compound	space group	system	theory	remark	result	observed
FeAgCo₄	No. 25	-	PBEsol	-	shear modulus (Hill average) 77.06 GPa; Young's modulus (Hill average) 203.8 GPa; Poisson's ratio (Hill average) 0.322; longitudinal speed of sound in a polycrystal 5.576 km/s; transverse speed of sound in a polycrystal 2.856 km/s; elastic Debye temperature 419.5 K	-
mercury(II) molybdate	No. 13	-	SevenNet-l3i5 (machine-learned potential)	-	volume 13.8 Å³/atom	HgMoO4 (C2/c): volume = 13.58 Å³/atom (diffraction)
YScIn2N4	R3m	+3% biaxial strain in the (0001) plane, other dimensions held	r2SCAN	-	calculated band gap 1.27 eV	-
CsKUBr6	F-43m	+0.5% biaxial strain in the (111) plane	HSE03	doubtful: the cells may be in different spin or electronic states, so their differences needn't come from the stated change	largest spin moment on one atom 2.043 μB	-